Computed values

Ga6AlSb7 [R3, rhombohedral], neutral vacant Sb site (site 3 of 3), supercell size: 28 atoms
functional: LDA
remark: doubtful
calculated largest eigenvalue gap in the neighborhood of the Fermi level: 0.496 eV

AgBi2Se3Cl [P21/m, monoclinic], S on the Cl site, on 1 of 4 sublattice sites
functional: PBEsol+D3
remark: doubtful: it includes the strain energy of another functional's geometry
energy of substitution: 1.79 eV

Sc5TiIn6 [Immm], (001) surface, 6.6 Å film
functional: PBEsol+DMFT
largest lasting magnetic moment of any d shell in the paramagnetic regime: 1.198 μ_B
maximum short-time (τ = 0) d-shell moment: 1.903 μ_B

CrSi2-type tantalum digermanide, (11-20) facet, thickness t = 6.6 Å
functional: vdW-DF3-opt1
calculated band-gap energy: 0.00 eV
experiment: bulk TaGe2 (C40, P6222): band gap = 0 eV (a metal, no gap)

Fe3NiB2 [Fmm2, orthorhombic]
functional: PBEsol
density: 7.840 g cm⁻³
mean nearest-neighbour distance: 2.125 angstrom
unit cell dimension a: 4.178 angstrom
lattice parameter b: 7.062 angstrom
c: 7.116 angstrom
average distance from Fe to its 15 nearest neighbors: 2.466 angstrom

Ta2W2Ru [I4/mmm, tetragonal], neutral vacant Ru site, supercell size: 25 atoms
functional: r2SCAN
mean outward displacement of first-shell atoms from the defect site: -0.059 angstrom
largest displacement of a host atom: 0.060 angstrom

GeSb2Te4 [Pbam], neutral Te interstitial, 28-atom cell
functional: r2SCAN+rVV10
largest displacement of a host atom: 0.388 angstrom

Sr4YSe5 [I4/m], S substituting for Se (next to 4 Sr and 2 Y), 1 in 15
functional: rev-vdW-DF2
energy of substitution: -0.42 eV

Cu2GeS2Se [Imm2, orthorhombic], Zn on the Cu site, on 1 of 10 sublattice sites
functional: HSE06
near-Fermi-level density of states (DOS, window half-width ≈ 0.4 eV): 0.088 states/eV per atom

Na3LiTi4Ir4Sn4 [P-43m, cubic]
functional: PBEsol
v_L (polycrystal): 4.863 km/s
shear sound speed (polycrystalline): 2.583 km/s
Debye temperature from elastic wave velocities: 339.8 K

Cs2Rb2AsI [Cm, monoclinic]
functional: PBEsol
mixing enthalpy with respect to R-3m Cs4AsI and R-3m Rb4AsI: 4.545 meV atom⁻¹

Pb2CdSSe2 [I4mm, tetragonal], (110) facet, thickness t = 11.9 Å
functional: WC
electron affinity (EA): 4.05 eV

RhTeCl [C2/m], sheet, 1 layer
functional: rVV10
electron affinity (EA): 4.56 eV

Zr2Co6B [Fm-3m, cubic], neutral vacant B site, supercell size: 36 atoms
functional: HSE06
near-Fermi-level density of states (DOS, window half-width ≈ 0.4 eV): 0.366 states/eV per atom
degree of spin polarisation around E_F: -49.52 %
M_tot per cell: 19.36 μ_B
maximum site-projected spin moment: 1.394 μ_B

BaSrVO4 [Cmcm, orthorhombic]
functional: r2SCAN
V/N: 14.0 Å3/atom

InBiS [C2/m, monoclinic], atomically thin sheet, 3-layer
functional: optB88-vdW
calculated band-gap energy: 0.82 eV

ScSeS [P21]
functional: PBEsol
remark: doubtful: the cell's symmetry or starting geometry may have kept it from a lower structure
calculated band-gap energy: 0.00 eV

AgCd2GaSe4 [Cm, monoclinic], (010) facet, thickness t = 6.3 Å
functional: HSE06
calculated lowest direct band-gap energy E_dir: 2.224 eV
experiment: bulk AgCd2GaSe4 (Pmn21): band gap = 1.7 eV (293 K, optical absorption edge)

Ti4CrPd3 [P4/mmm], (110) surface, 10.3 Å film
functional: r2SCAN
near-Fermi-level density of states (DOS, window half-width ≈ 0.2 eV): 0.870 states/eV per atom
degree of spin polarisation around E_F: 8.68 %
maximum site-projected spin moment: 3.159 μ_B

Mg2Cd3S3Te2 [R3m], (11-20) surface, 4.3 Å film
functional: SCAN+rVV10
ionization energy: 6.16 eV

Ta4TiC5 [Immm, orthorhombic]
functional: PET-OMat-S (machine-learned potential)
enthalpy of formation: -0.72 eV per atom

Ta2NbVN4 [P-6m2, hexagonal]
functional: PBEsol
Hill shear modulus: 246.2 GPa
Young's modulus (Voigt–Reuss–Hill average): 597.6 GPa
c11: 639.9 GPa
c12: 205.1 GPa
c13: 150.4 GPa
c33: 855.4 GPa

WMo3S2Se6 [Pm, monoclinic]
functional: SCAN+rVV10
calculated largest eigenvalue gap in the neighborhood of the Fermi level: 1.013 eV
calculated occupied-unoccupied gap: 1.013 eV

orthorhombic MgGeN2 [Pna21], In substituting for Ge, 1 in 8
functional: HSE06
calculated largest eigenvalue gap in the neighborhood of the Fermi level: 2.912 eV
calculated occupied-unoccupied gap: 0.630 eV
M_tot per cell: 1 μ_B
maximum site-projected spin moment: 0.439 μ_B
experiment: MgGeN2 (Pna21): band gap = 4.28 eV (film, optical transmittance)